When a neutral S-on-Si antisite in a sheet of SiS (supercell size: 48 atoms) is calculated with LDA, the calculated widest band gap in the vicinity of the Fermi level is 0.222 eV and the calculated occupied-unoccupied gap is 0.000 eV. When N at the S position (site 2 of 4) in MnSb2S4 [P-1] (1/16 substitution) is calculated with PBEsol+DMFT (remark: not the ground state), the largest paramagnetic-state d-shell local moment at long times is 4.775 μ_B and the maximum equal-time d-shell moment is 4.799 μ_B. We ran r²SCAN on the (101) surface of Hf5PtZn4 [P4/mmm] (9.7 Å film) and found that its average nearest-neighbor distance is 2.770 Å, its z_max − z_min of the slab's atomic positions is 9.399 Å and its minimum distance between any two atoms is 2.688 Å. We ran HSE on ordered Sr0.25Ca1.75Ni [P1] and found that its calculated bandgap is 0.00 eV. We ran PBEsol+D3(BJ) on Na4SnSe4 [P-421c] (remark: doubtful: it includes the strain energy of another functional's geometry) and found that its heat of formation is -0.90 eV per atom. When the (100) surface of YTiGe [I4/mmm] (4.0 Å film) is calculated with HSE, the work function is 3.29 eV. We ran SevenNet-l3i5 (machine-learned potential) on a neutral Ta-on-Mo antisite in Ta7Mo [Pmmm] (Mo-rich case, periodic cell with 32 atoms) and found that its energy of formation is 0.49 eV. When Li at the Ge position in A15 Nb3Ge (25% Li-doped) is calculated with LDA (remark: doubtful: the average over energy may be far from the value at the Fermi level itself, and can even change the other way), the near-Fermi-level density of states (DOS, window half-width ≈ 0.4 eV) is 1.143 states/eV per atom. We ran HSE on Bi substituting for S (site 1 of 4) in CdZnSSe [Pm] (12.5% Bi) (remark: doubtful: a missing or small moment may come from starting with too little spin, or none) and found that its calculated widest band gap in the vicinity of the Fermi level is 0.561 eV, its calculated occupied-unoccupied gap is 0.000 eV, its total spin magnetic moment of the cell is 0.000 μ_B and its largest atomic spin magnetic moment is 0.000 μ_B. When Cd0.5Zn0.5S0.5Se0.5 (wurtzite, P63mc) is measured, the band gap is 2.45 eV (film, 300 K, optical transmission). When Y2C electride [R-3m] is calculated with HSE, the ⟨v_F⟩ is 2.260 10⁵ m/s. We ran GGA-PBEsol on Ba5Bi2O2 (001) [C2/m] (film 15.5 angstroms in thickness) and found that its specific surface energy is 0.45 J m⁻². When VGaO2 (11-20) [R-3m] (film 6.9 angstroms in thickness) is calculated with r²SCAN+rVV10, the near-Fermi-level density of states (DOS, window half-width ≈ 0.2 eV) is 0.519 states/eV per atom. When Ca2Ir3Rh [R-3m] is calculated with r²SCAN, the heat of formation is -0.52 eV per atom. When a neutral missing Co atom (site 2 of 4) in TaNb2WCo8 [P3m1] (supercell size: 36 atoms) is calculated with r²SCAN, the mean outward displacement of first-shell atoms from the defect site is -0.084 Å and the displacement d_max of the most displaced host atom is 0.098 Å. When a neutral Ti vacancy (next to 5 C and 1 N) in Ti2NbC2N [I4mm] (30-atom cell) is calculated with HSE, the near-Fermi-level density of states (DOS, window half-width ≈ 0.4 eV) is 0.222 states/eV per atom. We ran r²SCAN on KSrNb2O6 [Cmmm] and found that its near-Fermi-level density of states (DOS, window half-width ≈ 0.4 eV) is 0.184 states/eV per atom. When a neutral Cr self-interstitial in Cr2Ta2C3 [P-1] (35-atom host supercell, chemical potentials taken from the elemental phases) is calculated with GGA-PBEsol (remark: doubtful: it relaxed to a cell whose proportions differ from the given one's by over 8%), the energy of formation is 4.26 eV. We ran LDA on PdPtNi2Si4 [Pm] and found that its volume is 13.1 Å³ per atom. When Ta2NbSe6H3 [Cm] is calculated with LDA, the volume is 16.1 Å³ per atom. When a neutral Pd-on-Hf antisite (15-fold site) in Hf2TiPd4As4 [P1] (33-atom host supercell, chemical potentials taken from the elemental phases) is calculated with r²SCAN, the energy of formation is 2.45 eV. When β-NaGaO2 (010) (film 3.6 angstroms in thickness) is calculated with HSE, the average nearest-neighbor distance is 1.869 Å, the z_max − z_min of the slab's atomic positions is 2.123 Å and the minimum distance between any two atoms is 1.722 Å. We ran HISS on HgZn2S3 (11-20) [P3m1] (film 9.7 angstroms in thickness) and found that its calculated E_g (direct) is 2.894 eV. We ran HSE03 on Fe3In4 [C2/m] and found that its net spin moment is 1.09 μB per atom. We ran r²SCAN on Pb2SnSSe2 (100) [Imm2] (film 6.3 angstroms in thickness) and found that its specific surface energy is 0.52 J m⁻².